YAuOSe in R3m, on the lattice of YAgOSe by PBEsol (remark: doubtful) → density of states within about 0.2 eV of the Fermi level 0.316 states/eV per atom
W2Cr in P-3m1 by PBEsol → density of states within about 0.2 eV of the Fermi level 0.877 states/eV per atom
NbS2Se2W in P3m1, -3% biaxial strain in the (0001) plane by optB88-vdW → density of states within about 0.2 eV of the Fermi level 0.471 states/eV per atom
HfLu in P-6m2, on the lattice of HfZr by LAK → density of states within about 0.2 eV of the Fermi level 1.058 states/eV per atom, mean Fermi velocity 3.156 10⁵ m/s
MnPt in R-3m by r2SCAN (remark: not the ground state) → density of states within about 0.2 eV of the Fermi level 0.680 states/eV per atom, mean Fermi velocity 5.160 10⁵ m/s, spin polarisation near the Fermi level -54.62 %, shear modulus (Hill average) 57.91 GPa, Young's modulus (Hill average) 155.8 GPa, largest spin moment on one atom 3.931 μB; vs lab value: MnPt (P4/mmm): ordered moment 4.3 μB (powder, for Mn, 295 K, neutron diffraction)
AsSb in P4/mmm by r2SCAN+rVV10 → density of states within about 0.2 eV of the Fermi level 0.450 states/eV per atom
TiMoSi4 in F222, -2% uniaxial strain along [100] by LDA → density of states within about 0.2 eV of the Fermi level 0.352 states/eV per atom
WSnTe4 in P3m1 by r2SCAN → density of states within about 0.2 eV of the Fermi level 0.642 states/eV per atom
Mo4SSeTe6, sheet, +3% biaxial strain in its plane by vdW-DF-cx → density of states within about 0.2 eV of the Fermi level 0.296 states/eV per atom
MoTiSi2 in P-6m2 by PW91 → density of states within about 0.2 eV of the Fermi level 0.500 states/eV per atom, mean Fermi velocity 3.815 10⁵ m/s
As3Ba2Br3Hf2 in P-6m2 by PBE → density of states within about 0.2 eV of the Fermi level 0.284 states/eV per atom
InC6 in P6/mmm by r2SCAN → density of states within about 0.2 eV of the Fermi level 0.203 states/eV per atom
Fe2GaSb in Pmn2_1 by PBEsol → density of states within about 0.2 eV of the Fermi level 0.648 states/eV per atom, spin polarisation near the Fermi level -26.33 %, largest spin moment on one atom 2.014 μB
permingeatite (Cu3SbSe4), +1.5% shear strain between [110] and [001] by PBEsol → density of states within about 0.2 eV of the Fermi level 0.317 states/eV per atom
CoNi2Si6 in I4/mmm by r2SCAN+rVV10 → density of states within about 0.2 eV of the Fermi level 0.129 states/eV per atom
Ti (titanium) in Im-3m by PBEsol → density of states within about 0.2 eV of the Fermi level 2.167 states/eV per atom, mean Fermi velocity 3.133 10⁵ m/s